Calculations on La$_{2}$Co$_{3}$ [Cmce] (uniaxial [001] strain of +2.4%) with DFT-LDA yield a density of states within about 0.2 eV of the Fermi level of 0.969 states/eV per atom, a spin polarisation near the Fermi level of -31.06 % and a largest spin moment on one atom of 0.887 μB. Measurements on unstrained La2Co3 (Cmce) find an ordered moment of 0.35 μB (powder, for Co, neutron diffraction). With DFT (PBE), we obtain for Ga$_{4}$Al$_{2}$P$_{3}$As$_{3}$ [Pm] (remark: doubtful) a mean electron effective mass of 0.13 m_e. Calculations on BaSnHf2O6 [P4/mmm] with PBE+U (remark: doubtful) yield a mean electron effective mass of 0.85 m_e. With DFT (r2SCAN), we obtain for ordered HfSn$_{0.5}$Si$_{0.5}$O$_{4}$ [Imm2] a calculated band gap of 3.21 eV. With PBE+D3(BJ), we obtain for ε-indium monoselenide [P$\bar{6}$m2] (+2% (0001) biaxial strain) an energy relative to the unstrained cell of 4.673 meV/atom and a mean in-plane stress, positive in tension of 1.332 GPa. With DFT (PBEsol), we obtain for ordered ZnS$_{0.5}$Te$_{0.5}$ [R3m] a lattice constant a of 4.047 Å, a lattice constant c of 19.86 Å, a density of 5.137 g/cm³, a mean distance to the nearest neighbour of 2.400 Å, a shortest distance from Zn to its first shell of neighbours of 2.309 Å and a longest distance from Zn to its first shell of neighbours of 2.623 Å. Calculations on Dy$_{2}$Gd$_{2}$Ni$_{13}$B$_{4}$ [Cmmm] with PBE+U yield a formation energy of -0.37 eV/atom. With DFT (PBE), we obtain for rutile vanadium dioxide (uniaxial [001] strain of +2.4%, laterally clamped) a net magnetic moment of 0.33 μB/atom. With Stillinger-Weber (force field), we obtain for wurtzite cadmium selenide [P6$_{3}$mc] (uniaxial [11$\bar{2}$0] strain of +3%, laterally clamped) a lowest optical phonon at the zone centre (negative if imaginary) of 72.54 cm⁻¹. With DFT (PBEsol), we obtain for ordered Sn$_{0.5}$Ge$_{0.25}$Si$_{0.25}$O$_{2}$ [Cmm2] (-2.4% (010) biaxial strain) a mean electron effective mass of 0.26 m_e. Calculations on SiO2 [P6222] with BKS (force field) yield an energy relative to the C2 structure of -209.0 meV/atom. With PET-MAD-S 1.6 (machine-learned potential), we obtain for LiBeSb [P6$_{3}$/mmc] (remark: without LO-TO splitting) a highest zone-center phonon frequency of 537 cm-1. Calculations on HfZrO4 [I-4m2] with DFT (PBEsol) yield a bulk modulus of 187 GPa. With PBE+U, we obtain for Ag2Mn3BiO8 [R-3m] a net magnetic moment of 0.71 μB/atom. With DFT (r2SCAN), we obtain for InGa$_{3}$Al$_{2}$N$_{6}$ [Cm] (+2% equibiaxial strain in (001), other strain components zero) an energy relative to the unstrained cell of 12.77 meV/atom and a mean in-plane stress, positive in tension of 8.635 GPa. Calculations on In2GaYN4 [Pm] (-1% uniaxial strain along [001]) with SevenNet-l3i5 (machine-learned potential) yield an energy relative to the unstrained cell of 0.628 meV/atom and a uniaxial stress, positive in tension of -1.294 GPa. Calculations on ordered Sn$_{0.25}$Ge$_{0.75}$S [C2/m] (at the lattice parameters of SnGe$_{3}$Se$_{4}$) with r²SCAN+rVV10 (remark: doubtful: the gap is so narrow that the bands may be crossed or inverted) yield a calculated band gap of 0.09 eV. Experimentally, Sn0.25Ge0.75S (Pnma) has a band gap of 1.4 eV (nanostructure, diffuse reflectance). With SCAN, we obtain for SnCSi2O8 [C2] (-0.75% biaxial strain in the (001) plane) (remark: doubtful: it includes the strain energy of another functional's geometry) an energy relative to the unstrained cell of -1.364 meV/atom. Calculations on tetragonal γ-lithium aluminate (-0.8% (001) biaxial strain) with DFT (PBE) yield a volume of 10.8 Å³/atom. Experiment gives unstrained LiAlO2 (P41212) a volume of 10.52 Å³/atom (diffraction). Calculations on monoclinic lanthanum borate (uniaxial [001] strain of -1%) with DFT (PBE) (remark: without LO-TO splitting) yield a highest zone-center phonon frequency of 1232 cm-1. With DFT-LDA, we obtain for TaRuIrCo [Pmmm] (uniaxial [100] strain of -0.8%) a density of states within about 0.2 eV of the Fermi level of 0.867 states/eV per atom, a mean Fermi velocity of 3.954 10⁵ m/s, an energy relative to the unstrained cell of 0.686 meV/atom and a uniaxial stress, positive in tension of -2.019 GPa. With DFT (PBE), we obtain for WRh [Pm$\bar{3}$m] a calculated band gap of 0.00 eV. Measurements on WRh (phase not stated) find a band gap of 0 eV (a metal, no gap). Calculations on NaCl-type lithium hydride (+1% (001) biaxial strain) with PET-OMAD-S (machine-learned potential) yield a volume of 7.9 Å³/atom. Experiment gives unstrained LiH (Fm-3m) a volume of 8.16 Å³/atom (diffraction). With mBJ, we obtain for CdZnO2 [R3m] (at 8 GPa) a calculated smallest direct gap of 1.630 eV.